DFT results

At the DFT-r2SCAN level, the (130) surface of Cd5TeS4 in I-4 shows an E_surf of 0.52 J/m2.
According to r²SCANh, NaErTi2O6 in Pmn21 has a mean atomic volume of 10.8 Å³/atom.
At the B3LYP level, tetragonal Cd3ZnTe4 in I-42m, no. 121 shows a computed bandgap energy of 1.57 eV.
At the DFT-HSE06 level, orthorhombic ZnSiAsP in I2_12_12_1, no. 24 shows a 300 K lattice thermal conductivity (LTC) along a from the Peierls–Boltzmann equation using HSE06 of 20.29 W/mK, a κ_lat along the b axis at room temperature from the phonon Boltzmann equation in HSE06 of 19.92 W/mK, a phonon thermal conductivity along c at room temperature from Boltzmann transport calculations with the HSE06 hybrid functional of 19.27 W/mK, a phonon mean free path at 50% cumulative lattice thermal conductivity at room temperature (BTE, HSE06) of 343.5 nm, a directionally averaged lattice thermal conductivity κ_L of the isotopically pure crystal at room temperature from the HSE06 phonon BTE of 20.49 W/mK and a fractional four-phonon scattering rate Γ_4/Γ_tot of heat-carrying phonons at room temperature from the HSE06 Boltzmann transport equation (BTE) of 6.5 %.
At the r²SCAN+U level, orthorhombic IrVO5 in Pnma, no. 62 shows an E_f of -1.52 eV/atom.
At the the bands' velocities (r²SCAN, with PBEsol's spin-orbit correction) level, orthorhombic NaAuIn2 in Cmcm, no. 63 shows a ħω_p (r²SCAN) of 4.58 eV.
According to Boltzmann equation in r²SCAN+rVV10, with Zn's mass set to 24.3, rhombohedral Zn2TeS in R3m, no. 160 (temperature: 300, grain: 20, mass of: Zn, mass: 24.3) has an average lattice thermal conductivity at room temperature for a grain size of 20 nm (BTE, r2SCAN, atomic mass of one element modified) of 3.63 W/mK.
At the r²SCAN+rVV10 level, Sr3SbN in P63/mmc shows a density of 4.74 g/cm^3, an energy relative to competing phases of 8 meV per atom and a cohesive energy E_c of 3.85 eV/atom.
According to DFT-r2SCAN, monoclinic ZrV3O9 in C2/c, no. 15 has an E_f of -2.79 eV/atom.
At the DFT-r2SCAN level, delafossite AgAlO2 in R-3m, no. 166 shows a bulk modulus K of 175 GPa.
At the DFT-r2SCAN level, monoclinic BaLa8Ir5 in C2/m, no. 12 shows a mean atomic volume of 33.9 Å³/atom.
According to DFT-r2SCAN, the (101) surface of ScCrC2 in Pmmn has an E_surf of 1.78 J/m2.
According to DFT-r2SCAN, cubic PdAsS in P2_13, no. 198 has a mean atomic volume of 17.9 Å³/atom. In experiments on it, the volume is 17.56 Å³/atom (diffraction).
At the DFT-PBEsol level, orthorhombic MnFe6Ga6 in Immm, no. 71 shows a bulk modulus K of 147 GPa.
According to strained cells' stresses (r²SCAN), monoclinic ZrSnO4 in P2/c, no. 13 (temperature: 900, bands: hse06, carriers: holes, doping: 19) has a longitudinal modulus C_L as entered in AMSET of 289 GPa.
At the DFT-r2SCAN level, rhombohedral CdAlSbSe in R3m, no. 160 shows an E_f of -0.55 eV/atom.